## B2O9S2 (C2, no. 5)
r²SCAN+rVV10 results
density: 2.81 g/cm³
energy above competing phases: -56 meV/atom
cohesive energy: 5.20 eV/atom

## La2Cu2Sn intermetallic (Cmmm, no. 65)
r2SCAN meta-GGA results
density: 7.16 g/cm³
energy above competing phases: 53 meV/atom
cohesive energy: 4.25 eV/atom
states at Fermi level: 0.70 per eV per atom

## Cu2HgS3SeSn (Cm, no. 8), temperature: 300
Boltzmann equation in the hybrid HSE06 results
mean lattice thermal conductivity at 300 K by the Boltzmann equation in HSE06: 2.34 W/(m K)
lattice thermal conductivity in its worst direction at 300 K by the Boltzmann equation in HSE06: 2.01 W/(m K)
ratio of the best direction's lattice thermal conductivity to the worst's at 300 K by the Boltzmann equation in HSE06: 1.27
mean width of the phonons, as a share of their frequency, at 300 K by the Boltzmann equation in HSE06: 4.09 %
share of the lattice thermal conductivity that is tunnelling between modes at 300 K by the Boltzmann equation in HSE06: 4.25 %

## scheelite O4SrW (I4_1/a, no. 88), temperature: 900, carriers: electrons, doping: 19
r²SCAN+U results
ratio of the best axis's peak power factor with electrons at 900 K by AMSET to the worst axis's at that doping: 3.0
peak figure of merit with electrons at 900 K for an assumed lattice: 0.10
electrons' deformation potential: 0.9 eV
electronic permittivity, as AMSET was given it: 3.3
static permittivity, as AMSET was given it: 8.7

## Mg3NiO4 (Pm-3m)
r²SCAN+U results
free path beyond which half of the heat is carried at 300 K by the Boltzmann equation in r2SCAN+U: 198.6 nm
share of the heat-carrying phonons' scattering that is by four-phonon collisions at 300 K by the Boltzmann equation in r2SCAN+U: 6.0 %

## kesterite Cu2Se4SnZn
r2SCAN meta-GGA results
remark: without scattering by electrons
lattice thermal conductivity along a at 300 K by the Boltzmann equation in r2SCAN: 7.14 W/(m K)
lattice thermal conductivity along b at 300 K by the Boltzmann equation in r2SCAN: 7.14 W/(m K)
lattice thermal conductivity along c at 300 K by the Boltzmann equation in r2SCAN: 7.48 W/(m K)
mean lattice thermal conductivity with one isotope of each element at 300 K by the Boltzmann equation in r2SCAN: 7.32 W/(m K)
lattice thermal conductivity in its best direction at 300 K by the Boltzmann equation in r2SCAN: 7.48 W/(m K)
expt.: thermal conductivity 3.2 W/(m K), thermal conductivity 3.75 W/(m K) (at slightly above 300 K, on a pressed powder)

## LaIn3S6 (lanthanum indium sulfide) (P2_1/m, no. 11)
phonons at Γ and the response to a field (r²SCAN+rVV10) results
static permittivity, as AMSET was given it: 19.5
polar phonon's effective energy: 33 meV

## ZrTa2C3 (zirconium tantalum carbide) (Immm, no. 71)
r²SCAN, for the best-conducting or the mean polarisation results
remark: above a zero of ε1 at 2.21 eV that is too damped to count
energy of the lowest plasmon for the best-conducting or the mean polarisation: 22.52 eV

## O4TeZn (010) (P2/c, no. 13)
r²SCAN+rVV10 results
ionization potential: 7.87 eV

## CoNi2O8P2 (P2_1, no. 4)
r²SCAN+U results
lowest optical vibration at Γ: 97 cm⁻¹

## BLiNiO3 (C2/c, no. 15)
r²SCAN+U results
volume: 9.3 Å³ per atom

## Mg3MnRh4 (Pmmm)
r2SCAN meta-GGA results
shear modulus: 72 GPa
Young's modulus: 184 GPa

## chalcopyrite AgInTe2, temperature: 300
self-consistent phonons (a learned potential corrected by r²SCAN+rVV10, on DFT's structure as the potential relaxed it when warm) results
lowest static frequency in the superlattice at 300 K by SCPH in a potential corrected to r2SCAN: 19 cm⁻¹
static frequency of the softest mode that doubles the cell at 300 K by SCPH in a potential corrected to r2SCAN: 22 cm⁻¹
static frequency of the lowest optical mode at Γ at 300 K by SCPH in a potential corrected to r2SCAN: 24 cm⁻¹
static frequency of the lowest optical mode at Γ, if it's polar, at 300 K by SCPH in a potential corrected to r2SCAN: 24 cm⁻¹
anharmonicity σ, with zero-point motion, at 300 K by SCPH in a potential corrected to r2SCAN: 0.30
volume at 300 K by SCPH in a potential corrected to r2SCAN: 33.65 Å³ per atom
expt.: volume 33.02 Å³/atom (diffraction)

## AsCdInS (R3m, no. 160)
r2SCAN meta-GGA results
bulk modulus: 58 GPa

## TiGeO4 (Cmmm)
harmonic phonons in HSE06 (as a correction to r²SCAN's) results
mean phonon frequency by HSE06: 423 cm⁻¹
zero-point energy by HSE06: 78.7 meV per atom
lowest phonon among the waves that double the cell (negative if imaginary) by HSE06: 104 cm⁻¹
top of the phonon spectrum by HSE06: 854 cm⁻¹
root-mean-square displacement of Ti along one axis at 0 K by HSE06: 0.0393 Å
mean force constant of Ti by HSE06: 348 N/m

## BaY2F8 (barium yttrium fluoride) (C2/m, no. 12)
r2SCAN meta-GGA results
theoretical band gap: 7.98 eV

## SiTe (R-3m), temperature: 300
r²SCAN+rVV10 results
remark: without scattering by electrons; metallic, and in good metals electrons carry most of the heat; the lattice part leaves out scattering by electrons, so may be too high
lattice thermal conductivity in r2SCAN with dispersion forces at 300 K in the best direction: 5.6 W/(m K)
mean lattice thermal conductivity with one isotope of each element at 300 K by the Boltzmann equation in r2SCAN: 4.08 W/(m K)
lattice thermal conductivity along a at 300 K by the Boltzmann equation in r2SCAN: 5.55 W/(m K)
lattice thermal conductivity along b at 300 K by the Boltzmann equation in r2SCAN: 5.55 W/(m K)
lattice thermal conductivity along c at 300 K by the Boltzmann equation in r2SCAN: 1.05 W/(m K)

## Ag2HgO2 (silver mercury oxide) (P4_32_12, no. 96)
HSEsol results
theoretical band gap: 1.43 eV

## Y2Ni3Si5 (yttrium nickel silicide) (Ibam, no. 72), (010)-oriented surface, no spin
r2SCAN meta-GGA results
work function: 4.31 eV

## Na4SnO3 (sodium tin oxide) (Cc, no. 9)
HSEsol results
static dielectric constant: 7.9

## AgI (silver iodide) (P6_3mc, no. 186)
r²SCAN+rVV10 results
net magnetic moment: 0.00 μB per atom

## Ca3H2O10Si3 (P-1, no. 2)
r2SCAN meta-GGA results
bulk modulus: 82 GPa

## CdSiAsP (I212121)
HSE06 hybrid DFT results
theoretical least direct gap: 1.85 eV
theoretical band gap with spin-orbit coupling: 1.82 eV

## ScHf2N3 (P-3m1)
Meep, on r²SCAN results
contrast of the mask's dense lines: 99.8 %
mask's difference in best focus between two pitches: 10.0 nm